Simulation summary

* Sr3BPO3 (P63/mmc), on the lattice of Ba3BPO3: PBEsol calculated minimum direct band gap 1.642 eV
* CuAu-ordered GaAlAs$_{2}$ (P$\bar{4}$m2, tetragonal), -1.5% biaxial strain in the (001) plane: GW (G0W0 from LDA) calculated minimum direct band gap 1.382 eV
* Cs$_{2}$Pb$_{2}$Cl$_{3}$I$_{3}$ (P$\bar{4}$m2, tetragonal): PBEsol calculated minimum direct band gap 1.806 eV
* Cd$_{3}$ZnS$_{2}$Se$_{2}$ (P3m1, trigonal): HSE06 calculated minimum direct band gap 1.734 eV
* BaSe$_{3}$ (P$\bar{4}$2$_{1}$m, tetragonal), +2.25% biaxial strain in the (001) plane, other dimensions held: r²SCAN calculated minimum direct band gap 1.349 eV [experiment: unstrained BaSe3 (P-421m): smallest direct gap 1.7 eV (powder, optical absorption edge)]
* Pb2MoO5 (C2/m), +2% uniaxial strain along [010]: LAK calculated minimum direct band gap 3.368 eV
* AlB3P4 (P-43m): GW (G0W0 from PBE) calculated minimum direct band gap 1.691 eV
* ScLuAl2Se6 (P21/c): HSE06 calculated minimum direct band gap 1.573 eV